Simulation summary

Calculations on tetragonal Al6 Cu1 La1 (P4/mmm) with PBEsol yield an electronic DOS in a window of about ±0.2 eV centered on the Fermi energy of 0.302 states/eV per atom.
As measured, MgCuSb (F-43m) has a volume of 19.55 Å³/atom (diffraction). Calculations on half-Heusler MgCuSb with HSE12+SOC yield a mean atomic volume of 19.9 Å^3/atom.